Calculated properties

[HSE] CaFe3O5 [Cmcm]: computed smallest direct gap = 0.98 eV
[r²SCAN] Sr3Al2O6 [C2/c]: computed smallest direct gap = 4.03 eV [experiment: Sr3Al2O6 (Pa-3): band gap = 6.3 eV]
[HSE06+D3] Cu2ZnGeTe2S2 [Fmm2]: computed smallest direct gap = 0.57 eV, computed band-gap energy (incl. SOC) = 0.55 eV, density ρ = 5.55 g/cc, E_hull (compound itself excluded from the hull) = 70 meV/atom
[HSE] Hf6IrMo11O48 [Cm]: computed smallest direct gap = 1.98 eV
[HSE] Rb2CdGeSe4 [I-42m]: computed smallest direct gap = 2.98 eV, computed band-gap energy (incl. SOC) = 2.66 eV
[r²SCAN+rVV10] cubic indium monophosphide [F-43m]: computed smallest direct gap = 1.06 eV [experiment: band gap = 1.35 eV (sphalerite, at Γ)]
[HSE] DyHCl2 [P63/mmc] (remark: 4f levels left out): computed smallest direct gap = 5.38 eV, computed band-gap energy (incl. SOC) = 5.33 eV
[HSE] Sc2WO6 [Pbcn]: computed smallest direct gap = 4.40 eV, computed band-gap energy (incl. SOC) = 4.34 eV
[HSE06+D3] Sc2Te5O13 [P-1]: computed smallest direct gap = 4.29 eV, computed band-gap energy (incl. SOC) = 4.09 eV, density ρ = 5.67 g/cc, E_hull (compound itself excluded from the hull) = -4 meV/atom
[HSE] Bi3AsS6 [P21/m]: computed smallest direct gap = 1.18 eV
[HSE] Ge4Se3S [Pm]: computed smallest direct gap = 1.51 eV, computed band-gap energy (incl. SOC) = 1.49 eV, density ρ = 4.94 g/cc, E_hull (compound itself excluded from the hull) = 57 meV/atom [experiment: GeS0.25Se0.75 (alloy, Pnma): band gap = 1.27 eV (nanostructure, diffuse reflectance)]
[r²SCANh] zinc-blende AlAs [F-43m]: computed smallest direct gap = 3.15 eV, density ρ = 3.71 g/cc, E_hull (compound itself excluded from the hull) = -656 meV/atom [experiment: smallest direct gap = 3.02 eV (zincblende, 300 K), density = 3.76 g/cm³ (cubic, 300 K)]
[HSE] SrAg2SiSe4 [I-42m]: computed smallest direct gap = 1.66 eV, computed band-gap energy (incl. SOC) = 0.91 eV
[HSE] CuMgInTe3 [Cm]: computed smallest direct gap = 1.38 eV, computed band-gap energy (incl. SOC) = 1.21 eV, density ρ = 5.12 g/cc, E_hull (compound itself excluded from the hull) = 20 meV/atom
[HSE06+D3] Bi2WO4(TeO3)2 [C2/c]: computed smallest direct gap = 4.08 eV, computed band-gap energy (incl. SOC) = 3.66 eV, density ρ = 8.02 g/cc, E_hull (compound itself excluded from the hull) = -13 meV/atom
[HSE] CdIn4P4S [R3m]: computed smallest direct gap = 1.30 eV